Calculated properties

Crystal; Space group; Case; Functional; Remark; IP [eV]; experiment
BN; -; Si_B in a sheet, under +1.6% of biaxial strain in its plane, 1 in 16; DFT-LDA; -; 4.56; -
trigonal SrAl2Si2(11-20) slab; #164; 12.5 Å film; WC; -; 3.52; -
rhombohedral CdZnSSe(11-20) slab; #160; 8.1 Å film; DFT (PBEsol); -; 5.87; -
rhombohedral ordered In0.5Ga0.5Te(11-20) slab; #166; 4.3 Å film; vdW-DF-cx; -; 5.34; -
monoclinic Si5C3Ge2(100) slab; #5; 11.4 Å film; DFT-LDA; doubtful: the cells may differ in a second way, such as a distortion that only some of them made, so their differences needn't come from the stated change; 4.68; -
ZnTe; F-43m; (110) surface, 17.3 Å film; DFT (PBEsol); -; 5.13; ionisation energy = 5.75 eV ((110) face)
orthorhombic Rb2Se3(110) slab; #36; 12.5 Å film; DFT (PBEsol); -; 3.95; -
orthorhombic ordered In0.5Ga0.5P(100) slab; #31; 6.0 Å film; HSE06@PBE; -; 5.72; -
rhombohedral PbSnSSe(11-20) slab; #160; 6.3 Å film; vdW-DF-cx; -; 4.24; -
MgGeN2; P3m1; (11-20) surface, 9.6 Å film; HSE06 hybrid DFT; -; 5.62; -
orthorhombic SnO; #31; two-dimensional (2D) nanosheet, 4 layers; DFT-LDA; -; 5.15; SnO (P4/nmm): ionisation energy = 4.65 eV (film, p-type, measured in air, photoelectron spectroscopy in air)
monoclinic ordered PbS0.8Se0.2(100) slab; #12; 6.2 Å film; HSE06@PBE; -; 5.15; -
gamma-GaSe; -; two-dimensional (2D) nanosheet, 1 layer; PBEsol+D3(BJ); -; 5.60; GaSe (phase not stated): ionisation energy = 5.4 eV
diamond cubic Si(111) slab; #227; 9.5 Å film, hydrogen-capped; DFT (PBEsol); -; 4.79; -
trigonal In3PAs2(11-20) slab; #156; 8.6 Å film; DFT (PBE); -; 5.01; -
trigonal InGaAsP(11-20) slab; #156; 6.2 Å film; DFT (PBE); -; 5.39; -